Within vdW-DF, trigonal Al2In2SeTe3 in P3m1, No. 156 is found to have a computed bandgap of 0.5 eV.
Within PBEsol+DMFT, BaMnP in P4/nmm is found to have a computed bandgap of 0.0 eV.
LaHf2NbO8 in I-4 was studied in r2SCAN+rVV10, where its computed bandgap equals 3.9 eV.
Within optB86b-vdW, orthorhombic Ag4NiRh in Pmmm, No. 47 is found to have a computed bandgap of 0.0 eV.
Within LDA, Mg2Zn4Sb3As in Cm is found to have a computed bandgap of 0.0 eV.
NbMoS3Se in P3m1 (+0.75% uniaxial strain along [11-20]) was studied in r2SCAN+D3(BJ), where its computed bandgap equals 0.0 eV.
Within GGA-PBEsol, CdCuVO4 in Cm is found to have a computed bandgap of 0.0 eV.
In the lab, Mg0.5Zn0.5O (alloy, P63mc) shows a band gap of 4.5 eV (film). tetragonal ordered Mg0.5Zn0.5O in P4/nmm, No. 129 (-1% equibiaxial strain in (001)) was studied in HSE, where its computed bandgap equals 3.8 eV.
tetragonal Hf4MoPd in P4/mmm, No. 123 was studied in HSE, where its computed bandgap equals 0.0 eV.
Within HSE, rhombohedral CoNi2Pd in R3m, No. 160 (+1.2% equibiaxial strain in (0001)) is found to have a computed bandgap of 0.0 eV.
Within r²SCAN, tetragonal LaO8V2Y in I-4, No. 82 (-2% equibiaxial strain in (100)) is found to have a computed bandgap of 3.2 eV.
orthorhombic ClFGe in Pnma, No. 62 was studied in LDA, where its computed bandgap equals 2.7 eV.